GeSi4 in R3m
functional: GFN1-xTB (tight binding)
remark: doubtful: the gap is so narrow that the bands may be inverted
mh* (harmonic average over directions): 0.293 m_e

Al2S3 (aluminium sulphide) in Cc
functional: PBE0@PBE
calculated Eg: 4.7 eV
observed: Al2S3 (P61): band gap = 4.1 eV

MoOs2Al in Fm-3m
functional: DFT (PBE)
B0: 282 GPa

Ni3VTe8, atomically thin sheet
functional: DFT (PBEsol)
remark: not the ground state
net spin moment: 0.1 μB per atom

WGd3B7 in Cmcm
functional: PBE+U
largest on-site spin moment: 6.940 μ_B

Hf3CoRu2B3 in Amm2, +1% biaxial strain in the (100) plane
functional: DFT (PBEsol)
average volume per atom: 12 Å³ per atom

Ta2O5 (tantalum(V) oxide) in I4/mmm
functional: DFT (PBE)
calculated minimum direct band gap: 1.765 eV
observed: Ta2O5 (Amm2): band gap = 4.0 eV (powder, diffuse reflectance)

Co7Zr4Ge6 in Im-3m
functional: PET-OMat-S (machine-learned potential)
average volume per atom: 14 Å³ per atom

Pb2TlCsF6 in R3, -1% biaxial strain parallel to (0001)
functional: PBE0@PBE
calculated Eg: 5.2 eV

ordered Ba0.5Ca0.5HfO3 in Fm-3m
functional: rSCAN
calculated minimum direct band gap: 4.196 eV

YSc3GaN5 in I4mm
functional: MACE-MPA-0 (machine-learned potential)
remark: without LO-TO splitting
top zone-centre optical mode: 685 cm⁻¹

ReMoO5 in Cc, +1% biaxial strain in the (100) plane
functional: MACE-MPA-0 (machine-learned potential)
average volume per atom: 12 Å³ per atom

AlPtW6 in Pm-3
functional: PET-OMAD-S (machine-learned potential)
G_VRH: 132.0 GPa
E_VRH: 341.5 GPa
stiffness matrix element C11: 542.5 GPa
stiffness matrix element C12: 142.7 GPa
stiffness matrix element C44: 99.38 GPa
Poisson's ratio νH in the Hill approximation: 0.294

VTaN2 in P4/mmm
functional: DFT (PBEsol)
ΔEf: -1.2 eV atom⁻¹

NbWCo6 in P-6m2, no spin
functional: DFT-LDA
electronic DOS in a window of about ±0.2 eV centered on the Fermi energy: 1.038 states/eV per atom

Ga4NAs2Sb in Pmm2
functional: r2SCAN meta-GGA
electronic DOS in a window of about ±0.2 eV centered on the Fermi energy: 0.097 states/eV per atom

CrMo2NbN4 in P-6m2
functional: DFT (PBEsol)
average volume per atom: 10 Å³ per atom

siderite (FeCO3) in R-3c, spins ferromagnetic
functional: LDA+U
net spin moment: 0.8 μB per atom

HfZrC2 in P4/mmm
functional: WC
electronic DOS in a window of about ±0.2 eV centered on the Fermi energy: 0.141 states/eV per atom

NiPdPtFe in Pmm2
functional: DFT (PBE)
ΔEf: -0.1 eV atom⁻¹

VGaLiS4 in Imma, +3% biaxial strain parallel to (100)
functional: DFT (PBE)
net spin moment: 0.2 μB per atom

KMgYH6 in P3m1
functional: rSCAN
remark: doubtful: it includes the strain energy of another functional's geometry
ΔEf: -0.3 eV atom⁻¹

Ga2Cd3SiO8 in Cm
functional: WC
remark: doubtful
mh* (harmonic average over directions): 1.951 m_e

SnSSe in P3m1, uniaxially strained by +2.4% along [1-100]
functional: PBE+D3(BJ)
lattice constant a: 3.817 Å
unit-cell parameter c: 17.53 Å
crystallographic density Dx: 5.248 g cm⁻³
mean nearest-neighbor separation: 2.650 Å
shortest S–neighbor distance in the first coordination shell: 2.602 Å
longest S–neighbour distance in the first coordination sphere: 2.649 Å

TiSSe, atomically thin sheet
functional: HSEsol
calculated Eg: 1.2 eV

W2Si3C5 in I-4m2, -2% biaxial strain parallel to (001)
functional: r2SCAN meta-GGA
remark: doubtful: the average over energy may be far from the value at the Fermi level itself, and can even change the other way
electronic DOS in a window of about ±0.2 eV centered on the Fermi energy: 0.347 states/eV per atom

In2SbP in P-4m2
functional: WC
remark: doubtful
G_VRH: 22.20 GPa
E_VRH: 58.31 GPa
stiffness matrix element C11: 83.45 GPa
stiffness matrix element C12: 32.05 GPa
stiffness matrix element C13: 40.76 GPa
stiffness matrix element C33: 74.40 GPa

InNaSe2 in R-3m, uniaxially strained by -1.2% along [1-100]
functional: revPBE+D3(BJ)
total energy per atom referenced to zero strain: 0.838 meV per atom
uniaxial tensile stress (negative in compression): -0.944 GPa

Ag2AuBr3 in P-3m1
functional: DFT (PBE)
remark: doubtful
electronic DOS in a window of about ±0.2 eV centered on the Fermi energy: 0.035 states/eV per atom

cubic diamond (carbon), uniaxially strained by -0.5% along [110]
functional: GFN1-xTB (tight binding)
total energy per atom referenced to zero strain: 0.525 meV per atom
uniaxial tensile stress (negative in compression): -6.057 GPa

CoBrCl, atomically thin sheet, both in-plane lattice constants changed by +1.5%
functional: MACE-MPA-0 (machine-learned potential)
lowest q = 0 optical phonon frequency ν_opt (minus sign if imaginary): 70.15 cm⁻¹

B2 AuLu in Pm-3m
functional: DFT (PBE)
remark: without LO-TO splitting
top zone-centre optical mode: 81 cm⁻¹